| Crystal | Symmetry | Case | Theory | Remark | Result | expt. |
|---|---|---|---|---|---|---|
| Co | Fm-3m | - | r2SCAN meta-GGA | - | D(E) averaged from about 0.2 eV below to about 0.2 eV above EF 0.646 states/eV per atom; average Fermi velocity 5.410 10⁵ m/s; spin polarisation in the vicinity of the Fermi level -60.57 %; arithmetic mean of the Voigt and Reuss shear moduli 108.6 GPa; Young's modulus (Voigt–Reuss–Hill average) 278.5 GPa; elastic stiffness constant C11 287.9 GPa | Young's modulus = 199.7 GPa (β (fcc), 298 K), C11 = 225 GPa (298 K); Co (P63/mmc): shear modulus = 80 GPa (298 K) |
| SnGe4SiN8 | Pm | -1.6% uniaxial strain along [100] | PBE+D3(BJ) | - | computed minimum direct energy gap 2.006 eV | - |
| MgCd2ZnO4 | Cm | - | MACE-MPA-0+D3(BJ) (machine-learned potential) | - | arithmetic mean of the Voigt and Reuss shear moduli 25.94 GPa; Young's modulus (Voigt–Reuss–Hill average) 71.80 GPa | - |
| HfZrVTe6 | P3m1 | +4.5% uniaxial strain along [1-100] | PBE+D3(BJ) | - | total magnetic moment per atom 0.14 μB per atom | - |
| ordered MgS0.5Se0.5 | P-4m2, no. 115 | - | GGA-PBE | - | softest optical mode frequency at q = 0 (negative if unstable) 103.3 cm^-1 | - |
| rhombohedral chromium(III) selenide | R-3, no. 148 | - | GGA-PBEsol | doubtful | D(E) averaged from about 0.2 eV below to about 0.2 eV above EF 0.198 states/eV per atom; spin polarisation in the vicinity of the Fermi level 98.77 % | - |
| Al1 Co6 Mo1 | P4/mmm, no. 123 | - | GGA-PBE | - | total magnetic moment per atom 0.16 μB per atom | - |
| La2ReO5 | I4/m | -1.5% uniaxial strain along [110] | GGA-PBEsol | - | cell volume per atom 14.7 Å^3/atom | - |